In the lab, unstrained K (bcc, Im-3m) shows a band gap of 0 eV (a metal, no gap). PBEsol gives K in Im-3m (under uniaxial strain of -2% in the [110] direction) a calculated band-gap energy of 0.00 eV.
Experiment gives unstrained SiC (R3m) a volume of 10.36 Å³/atom (diffraction). PBE gives SiC in P3m1 (-1.5% (0001) biaxial strain) an average volume per atom of 10.6 Å³ per atom.